Task: estimate the PET-OMAD-S (machine-learned potential) result for Cs$_2$Ca$_2$Cl$_5$Br [Cmmm].
Answer: volume 31.5 Å³ per atom

Task: estimate the PBEsol result for Sc4Se3Te3 [C2].
Answer: volume 25.2 Å³ per atom

Task: estimate the MACE-MPA-0 (machine-learned potential) result for BaCaZr$_2$O$_6$ [Imm2].
Answer: volume 14.5 Å³ per atom

Q: What does optB88-vdW give for TiPtSe4 [P2/m] (at 8 GPa)?
A: The volume is 19.9 Å³ per atom.

Task: estimate the MACE-MPA-0 (machine-learned potential) result for Rb$_2$SnBr$_4$Cl$_2$ [I4/mmm].
Answer: volume 35.4 Å³ per atom

Task: estimate the BLYP result for HfSn$_3$S$_8$ [R$\bar{3}$m].
Answer: volume 26.6 Å³ per atom

Task: estimate the PET-OMAD-S (machine-learned potential) result for α-gallia (ε$_{biax}$ = +1% in the (0001) plane).
Answer: volume 9.8 Å³ per atom
Experiment gives unstrained Ga2O3 (C2/m) a volume of 10.44 Å³/atom (273 K, diffraction).

Q: What does PET-MAD-S 1.6 (machine-learned potential) give for Al$_2$AsP [P3m1]?
A: The volume is 21.7 Å³ per atom.